Computed values

r2SCAN+rVV10 shifted to the HSE06 gap run on C26H24N2NiO2S4 (space group P-1, no. 2) finished: onset of direct absorption at 1 per μm = 3.55 eV, calculated onset above band gap = 0.18 eV, onset of direct absorption at 10 per μm = 4.04 eV, direct absorption at 589 nm = 0.00 per μm, efficiency of an ideal solar cell 0.5 μm thick by direct absorption = 1.2 %
r2SCAN run on antiperovskite MgNi3C finished: colour CIELAB (L*) = 74, colour CIELAB (a*) = 0.00, colour CIELAB (b*) = 10, colour CIELAB (C*) = 10
r2SCAN run on Ba2Pt2Cu (space group Immm, no. 71) finished: wavelength (dip in reflectance) = 470 nm, reflectance (dip in reflectance) = 40 %
r2SCAN run on RbPdF5 (space group Imma, no. 74) finished: formation energy = -1.96 eV per atom
r2SCAN run on Ta2VCo9 (space group P4/mmm) finished: states at the Fermi level per eV per atom of its element (Ta 5d) = 0.091, states at the Fermi level per eV per atom of its element (V 3d) = 0.22, states at the Fermi level per eV per atom of its element (Co 3d) = 0.65
r2SCAN run on Tl6PuO12 (space group R-3) finished: resistivity times mean free path along worst axis = 84.7 ×10⁻¹⁶ Ω m², spin polarisation of current = -8 %
r2SCAN+U run on AgCuPO4 (space group I-4, no. 82) finished: nearest neighbours (P–O) = 1.55 Å, nearest neighbours (Cu–O) = 1.95 Å, nearest neighbours (Ag–O) = 2.37 Å
r2SCAN run on La3Ni7Rh2 (space group R-3m, no. 166) finished: resistivity times mean free path along worst axis = 24.1 ×10⁻¹⁶ Ω m², spin polarisation of current = 10 %
r2SCAN run on ZrCoIrSn (space group F-43m, no. 216) finished: colour CIELAB (L*) = 77, colour CIELAB (a*) = -5, colour CIELAB (b*) = -2, colour CIELAB (C*) = 5
r2SCAN run on BaIrZn2Sn (space group P4/mmm) finished: permittivity at 633 nm (ε1) = 8.4, permittivity at 633 nm (ε2) = 14
r2SCAN run on Sc3C4 (space group P4/mnc) finished: shear modulus = 91.2 GPa, Young's modulus = 226 GPa, Poisson ratio = 0.24, density = 3.59 g/cm³, hydrostatic bulk modulus = 143 GPa, universal anisotropy index = 0.28; vs measured: bulk modulus = 144 GPa
r2SCAN run on Sc3Ga4 (space group I4/mmm, no. 139) finished: mean Bader basin volume (Sc) = 12.3 Å³, mean Bader basin volume (Ga) = 24.1 Å³
r2SCAN+U+rVV10 run on Cs2CrBr2Cl4 (space group Fmmm, no. 69) finished: resistivity times mean free path along worst axis = 171 ×10⁻¹⁶ Ω m², spin polarisation of current = 95 %
r2SCAN+rVV10 run on CsCeSiS4 (space group Pnma, no. 62) finished: other spins edge below the valence band top = 1.51 eV, other spins edge above the conduction band bottom = 0.81 eV
r2SCAN run on VFeNiSi (space group F-43m, no. 216) finished: absorption of a small sphere in water (400 to 700 nm) = 9.5 μm²/μm³, absorption of a small sphere in water (700 to 1350 nm) = 5.4 μm²/μm³
r2SCAN+rVV10 run on Na2HgOCl2 (space group Cmcm, no. 63) finished: electron effective mass = 0.72 electron masses